Calculated properties

compound	symmetry	case	experiment	functional	remark	highest zone-center phonon [cm-1]
Ba2Rh	Fm-3m, #225	at the lattice parameters of Sr2Rh	-	optB88-vdW	without LO-TO splitting	109
PtIn2	Fm-3m, #225	+1.5% [110]/[001] shear strain	-	DFT-PBEsol	without LO-TO splitting	141
Cd3Zn3S5Te	P3m1, #156	-	-	SevenNet-0 (machine-learned potential)	without LO-TO splitting	296
BaPtAl3	I4mm, #107	-	-	DFT-PBEsol	without LO-TO splitting	279
TaP2	C2/m, #12	-	-	DFT-r2SCAN	without LO-TO splitting	455
WP2	Cmc21	+2% biaxial strain in the (001) plane	unstrained WP2 (Cmc21): highest zone-centre phonon = 550 cm⁻¹ (single crystal, Raman scattering)	DFT-r2SCAN	without LO-TO splitting	532
MgGa2Se4	P-42m	-	-	HISS	without LO-TO splitting	301
BAl3P3Sb	Pmm2, #25	-	-	PET-MAD-S 1.6 (machine-learned potential)	without LO-TO splitting	632
Zn2Mg3Te5	I-4m2	-	-	DFT-r2SCAN	without LO-TO splitting	299
MnFe7	Fm-3m	on the lattice of MnNi7	-	DFT-r2SCAN	without LO-TO splitting	413
PbGe9	I-4m2	-	-	DFT-r2SCAN	without LO-TO splitting	279
VInPF6	P3, #143	-	-	DFT-r2SCAN	without LO-TO splitting	752
Ti3MoWAl	I4/mmm	-	-	DFT-r2SCAN	without LO-TO splitting	336
AlPO4	P21	+2.4% biaxial strain in the (001) plane	-	PET-OMat-S (machine-learned potential)	without LO-TO splitting	1243
Ag2Ga2STe3	C2, #5	-	-	DFT-HSE06	without LO-TO splitting	318
SrCaAg2Au2Si4	C222, #21	-	-	DFT-PBEsol	without LO-TO splitting	428